Calculated properties

SevenNet-l3i5 (machine-learned potential) gives NaLaTi2O6 [P4/mmm] (+5.4% shear strain between [100] and [001]) an energy relative to the unstrained cell of 8.336 meV/atom and a shear stress of 4.125 GPa. LDA gives NbTaC2 [P4/mmm] a volume of 10.8 Å³/atom. PBEsol predicts that Co3In2Te2 [R-3m] (spins ferromagnetic) has a volume of 18.2 Å³/atom. PBEsol gives PdRu3SiGe3 [Pm] a density of 9.409 g/cm³, a mean distance to the nearest neighbour of 2.451 Å, a lattice constant a of 5.837 Å, a lattice constant b of 3.068 Å, a lattice constant c of 6.461 Å and a β of the conventional cell of 90.70 °. rev-vdW-DF2 gives Ni2Cl3Br [C2/m] (+2% biaxial strain in the (001) plane) a lattice constant a of 12.34 Å, a lattice constant b of 7.134 Å, a lattice constant c of 6.054 Å, a density of 3.989 g/cm³, a mean distance to the nearest neighbour of 2.427 Å and a shortest distance from Ni to its first shell of neighbours of 2.406 Å. PBE predicts that In2GaAlO6 [R3] (-0.8% biaxial strain in the (0001) plane) has an energy relative to the unstrained cell of 1.877 meV/atom and a mean in-plane stress, positive in tension of -3.104 GPa. rVV10 predicts that ScVBr6 [P-31m] (-2% uniaxial strain along [1-100]) has a volume of 29.1 Å³/atom. r²SCAN+rVV10 gives Bi3SbSeTe5 [Pm] a calculated smallest direct gap of 0.413 eV. In the lab, BaTiO3 (perovskite, P4mm) shows a band gap of 3.3 eV (approximate). PBEsol gives BaTiO3 [R-3] a calculated band gap of 3.51 eV. As measured, InN (P63mc) has a volume of 15.39 Å³/atom (diffraction). MS2 predicts that rock-salt InN [Fm-3m] has a volume of 12.6 Å³/atom. LDA predicts that In2Ga3Al3N8 [Pm] (-0.5% biaxial strain in the (100) plane) has a hole mass (harmonic mean over directions) of 0.557 m_e. GFN1-xTB (tight binding) gives Si2GeSn [Pm] (+3% biaxial strain in the (010) plane) (remark: without LO-TO splitting) a highest zone-center phonon of 472 cm-1. PET-MAD-S 1.6 (machine-learned potential) predicts that GaY2BSb4 [Pm] (remark: without LO-TO splitting) has a highest zone-center phonon of 526 cm-1. PET-OMat-S (machine-learned potential) gives CoNiAl4 [R-3m] a lowest optical phonon at the zone centre (negative if imaginary) of 122.8 cm⁻¹. PBE gives MoGeO4 [Cmmm] a density of states within about 0.2 eV of the Fermi level of 0.435 states/eV per atom. WC gives Ta3Nb3Sb2 [Pmm2] (remark: doubtful: it includes the strain energy of another functional's geometry) a formation energy of -0.19 eV/atom. SevenNet-0 (machine-learned potential) predicts that NbSiC2 [P6_3mc] has a bulk modulus of 194 GPa. rigid-ion Morse (force field) predicts that ZnSnO3 [R3c] (+0.75% uniaxial strain along [0001]) has an energy relative to the unstrained cell of 0.475 meV/atom and a uniaxial stress, positive in tension of 1.834 GPa. HSE06 gives Pb2InNbO6 [Amm2] (-1% biaxial strain in the (100) plane) a calculated smallest direct gap of 4.021 eV. LDA predicts that an atomically thin sheet of GeS has an electron affinity of 3.78 eV. PBE+U predicts that EuCoZn12 [Fm-3c] has a volume of 16.2 Å³/atom. PBEsol predicts that HfTi3O8 [C2/m] (+3% biaxial strain in the (100) plane) has a longest distance from Hf to its first shell of neighbours of 2.092 Å and a strain normal to the (100) plane of -3.765 %. PBEsol gives Zn4TeSe2S [P-42m] an elastic Debye temperature of 272.6 K. PET-OMat-S (machine-learned potential) predicts that In7AlAs8 [P-42m] has a volume of 28.8 Å³/atom.